Calculated properties

Li<sub>3</sub>PSe<sub>3</sub>S (space group Cm, monoclinic) / rev-vdW-DF2 / hole effective mass (harmonic mean over directions): 0.994 mₑ
Rb<sub>2</sub>LiYI<sub>6</sub> (space group Fm-3m, cubic) / DFT-r2SCAN / volume: 42.5 Å3/atom
ZrAu<sub>2</sub>Zn (space group P4/mmm, tetragonal) / MACE-MPA-0 (machine-learned potential) / min. optical phonon freq. at Γ (imag. as negative): 64.46 1/cm
RbCd<sub>4</sub>P<sub>2</sub>Bi (space group R-3m, rhombohedral) / DFT-PBEsol / near-Fermi-level density of states (DOS, window half-width ≈ 0.2 eV): 0.146 states/eV per atom
face-centered cubic Pd, -1.6% [111] uniaxial strain / GW (G0W0 from PBEsol) / near-Fermi-level density of states (DOS, window half-width ≈ 0.2 eV): 2.240 states/eV per atom / average band velocity magnitude at E<sub>F</sub>: 3.011 10⁵ m/s
VPd7 (space group I4/mmm) / DFT-r2SCAN (remark: without LO-TO splitting) / highest Γ-point phonon frequency: 228 1/cm
γ-TaNO, -2.4% (001) biaxial strain, out-of-plane dimension fixed / DFT-PBEsol / theoretical energy band gap: 2.22 eV; vs experimental value: unstrained TaNO (C2/m): optical gap 2.15 eV (roughly, at an unstated temperature)
Ge₄SSeTe₂ (space group R3̄m, rhombohedral), at 1.5 GPa / DFT-PBEsol (remark: without LO-TO splitting) / highest Γ-point phonon frequency: 217 1/cm
ZrSnO<sub>4</sub> (space group Cmmm, orthorhombic) / DFT-PBEsol / theoretical E<sub>g</sub> (direct): 2.150 eV
Pd<sub>5</sub>Ge<sub>7</sub> (space group I4mm, tetragonal) / DFT-PBEsol / elastic tensor component C<sub>33</sub>: 168.2 GPa / elastic tensor component C<sub>44</sub>: 25.38 GPa / Hill-averaged Poisson ratio: 0.374 / longitudinal acoustic velocity (polycrystalline average): 4.511 km s⁻¹ / transverse acoustic velocity v<sub>T</sub> in polycrystalline form: 2.025 km s⁻¹ / Debye temperature (elastic): 264.1 K
MnCo<sub>7</sub> (space group Fm-3m, cubic) / r2SCAN+rVV10 / theoretical energy band gap: 0.00 eV
HfThI<sub>8</sub> (space group I-4m2, tetragonal) / DFT-PBEsol (remark: without LO-TO splitting) / highest Γ-point phonon frequency: 160 1/cm
K2LaYO4 (space group P2/m), +3.38% shear strain between [010] and [001] / DFT-PBEsol / strain energy: 1.970 meV/atom / shear stress τ: 1.101 GPa
GaIn<sub>4</sub>BAs<sub>6</sub> (space group Cm, monoclinic) / PET-OMat-S+D3(BJ) (machine-learned potential) / formation energy from the elements: -0.02 eV atom⁻¹
NbAu<sub>5</sub> (space group Cmmm, orthorhombic), -2.4% [001] uniaxial strain / DFT-PBEsol / min. optical phonon freq. at Γ (imag. as negative): 54.70 1/cm
AlB<sub>2</sub>PAs<sub>2</sub> (space group Imm2, orthorhombic) / PET-OMat-S (machine-learned potential) / volume: 16.1 Å3/atom
Ga2PBi (space group P3m1) / DFT-PBEsol / min. optical phonon freq. at Γ (imag. as negative): 32.88 1/cm
Pd3Au (space group I4/mmm) / HISS (remark: doubtful: it relaxed to a cell whose proportions differ from the given one's by over 8%; without LO-TO splitting) / highest Γ-point phonon frequency: 195 1/cm
Li<sub>2</sub>Ba<sub>2</sub>BiAs (space group P-6m2, hexagonal) / PBEsol+D3(BJ) / CBM effective mass: 0.29 mₑ
Nb2Ti2GeSi (space group P4mm) / optB86b-vdW / near-Fermi-level density of states (DOS, window half-width ≈ 0.2 eV): 0.646 states/eV per atom
KAlS<sub>2</sub> (space group R-3m, rhombohedral) / DFT-HSE06 / formation energy from the elements: -1.26 eV atom⁻¹
Mg<sub>3</sub>Pd<sub>3</sub>In (space group R-3m, rhombohedral) / HISS / theoretical energy band gap: 0.00 eV
CaCd3F8 (space group Pm-3m) / PET-OMAD-S (machine-learned potential) / Voigt–Reuss–Hill shear modulus: 31.01 GPa / Young's modulus (Voigt–Reuss–Hill average): 84.47 GPa / Γ-point frequency of the computational cell's topmost phonon branch: 388.7 1/cm / CaF<sub>2</sub>–CdF<sub>2</sub> mixing energy (Fm-3m endmembers as reference): 0.844 meV/atom / Hill-averaged Poisson ratio: 0.362 / longitudinal acoustic velocity (polycrystalline average): 5.069 km s⁻¹
ZrPd<sub>2</sub>Sn (space group P6<sub>3</sub>/mmc, hexagonal) / DFT-r2SCAN / volume: 18.6 Å3/atom